Simulation summary

r2SCAN run on CaVPt2Sn (space group I-4m2) finished: lowest Γ-point phonon frequency excluding acoustic modes (imaginary reported as negative) = 79.45 cm^-1
PBEsol run on PbAu3Sr2 (space group R-3m, rhombohedral), on the lattice of Sr2Au3Ge finished: computed band gap = 0.00 eV
PET-MAD-S 1.6+D3(BJ) (machine-learned potential) run on Al2Te2BrI (space group P1, triclinic) finished: largest normal-mode wavenumber at the simulation cell's Brillouin-zone center = 433.2 cm^-1
HSE06 run on TaZrScO6 (space group P42nm, tetragonal) finished: V/N = 12.1 Å³/atom
r2SCAN run on In6TiZrSc4 (space group I4/mmm, tetragonal) finished: computed band gap = 0.00 eV
PBEsol run on Ti2NbSb (space group Ama2) finished: Debye temperature ΘD from the average sound velocity = 289.2 K
PBEsol run on LiAgSrGe2 (space group I-4m2, tetragonal), on the lattice of SrAgCuGe2 finished: electronic density of states near the Fermi level (within about 0.2 eV) = 0.338 states/eV per atom
rVV10 run on SnPS3 (space group R-3, rhombohedral) finished: V/N = 24.6 Å³/atom [experimental value: SnPS3 (P21/c): volume = 22.66 Å³/atom (diffraction)]
optPBE-vdW run on Pb5SrSe6 (space group C2/m, monoclinic) finished: computed Eg (direct) = 1.060 eV
r2SCAN run on CsAg2RhF6 (space group R-3) finished: static dielectric constant = 6.4
MEAM (force field) run on Co4Ni (space group Immm), +1.2% biaxial strain in the (100) plane finished: lowest Γ-point phonon frequency excluding acoustic modes (imaginary reported as negative) = 124.1 cm^-1
r2SCAN run on CsRbPtH2 (space group R3m) finished: computed Eg (direct) = 2.614 eV
MS-B86bl run on RhSb (space group P213, cubic) (remark: doubtful: it includes the strain energy of another functional's geometry) finished: formation enthalpy = -0.33 eV per atom
r2SCAN run on cassiterite (tin dioxide), -1% biaxial strain in the (100) plane finished: E_strain = 2.399 meV atom⁻¹, average in-plane normal stress (+ tensile, − compressive) = -2.921 GPa
MS1 run on ordered Sn0.5Ge0.5O (space group P4mm, tetragonal), -3% biaxial strain in the (001) plane finished: computed Eg (direct) = 2.141 eV
HSE06 run on Ir2HfSc2 (space group P-3m1, trigonal), +0.75% uniaxial strain along [11-20] finished: V/N = 19.7 Å³/atom
HSE06 run on Al2Ga3P2Sb3 (space group R3m, rhombohedral), on the lattice of Ga3Al2As2Sb3 finished: computed Eg (direct) = 0.660 eV
LDA run on MgKBN2 (space group I-4m2, tetragonal) finished: computed band gap = 1.11 eV
PBEsol run on potassium aluminate (space group P63/mmc, hexagonal) finished: formation enthalpy = -2.47 eV per atom [experimental value: KAlO2 (Pbca): formation enthalpy = -1141 kJ/mol, or -2.956 eV/atom (298 K)]
MACE-MPA-0 (machine-learned potential) run on strontium gallate (space group Fd-3m, cubic) finished: formation enthalpy = -2.17 eV per atom
PET-OMAD-S (machine-learned potential) run on CaSn2S3 (space group I4/mmm), +0.5% uniaxial strain along [100] finished: E_strain = 0.112 meV atom⁻¹, uniaxial stress σ (positive in tension) = 0.296 GPa
MS-B86bl run on HfPtO4 (space group I41md), on the lattice of GePtO4 finished: computed Eg (direct) = 1.813 eV
HSE12s run on BeCd3Se2Te2 (space group Pmm2) finished: computed Eg (direct) = 1.587 eV
PBEsol+DMFT run on Al3Ru (space group Pmmn, orthorhombic) finished: computed band gap = 0.00 eV